GGA-PBEsol run on WNbTaC3 in No. 156, -2.25% uniaxial strain along [0001] finished: density of states within about 0.2 eV of the Fermi level = 0.373 states/eV per atom, energy relative to the unstrained cell = 7.304 meV/atom, uniaxial stress, positive in tension = -9.719 GPa
LDA run on SnTiPb2O6 in No. 99, -2.4% uniaxial strain along [001] finished: mean transverse strain = 0.598 %
LDA run on antiperovskite Co3SnC in Pm-3m finished: density of states within about 0.2 eV of the Fermi level = 1.028 states/eV per atom, spin polarisation near the Fermi level = 9.91 %, largest spin moment on one atom = 0.292 μB
GGA-PBEsol run on Ni3Te2 in No. 11, +1% biaxial strain in the (001) plane finished: longest distance from Ni to its first shell of neighbours = 2.682 Å, strain normal to the (001) plane = -0.812 %
PBE0 run on GeSi2 in No. 164, +3.6% biaxial strain in the (0001) plane finished: calculated band gap = 1.4 eV
GGA-PBEsol run on RbZn4As3 in P4/mmm, -1.6% uniaxial strain along [110] finished: lattice constant a = 4.116 Å, lattice constant c = 10.24 Å, density = 5.473 g/cm³, mean distance to the nearest neighbour = 2.636 Å, shortest distance from Zn to its first shell of neighbours = 2.484 Å, longest distance from Zn to its first shell of neighbours = 3.235 Å; vs expt.: unstrained RbZn4As3 (P4/mmm): a = 4.171, c = 10.355 Å (200 K, diffraction)
GGA-PBE run on Ti3HfO8 in No. 12 finished: hole mass (harmonic mean over directions) = 2.434 m_e
LAK run on rock-salt MnTe in Fm-3m (remark: not the ground state) finished: volume = 27 Å³ per atom; vs expt.: volume = 26.73 Å³/atom (diffraction)
r²SCAN run on Ag2CuSn in P3m1, at 10 GPa (remark: doubtful) finished: density of states within about 0.2 eV of the Fermi level = 0.287 states/eV per atom
AM05 run on Au2Sc in No. 191, at 3 GPa finished: density of states within about 0.2 eV of the Fermi level = 0.787 states/eV per atom, mean Fermi velocity = 4.325 10⁵ m/s
GGA-PBEsol run on Ti4W2AlSn in R-3m finished: density of states within about 0.2 eV of the Fermi level = 0.496 states/eV per atom
GGA-PBEsol run on cubic SrF2 in No. 225 finished: lattice constant a = 5.767 Å, density = 4.349 g/cm³, mean distance to the nearest neighbour = 2.497 Å; vs expt.: a = 5.794 Å (fluorite type (C1)), density = 4.277 g/cm³ (fluorite, 298 K, X-ray)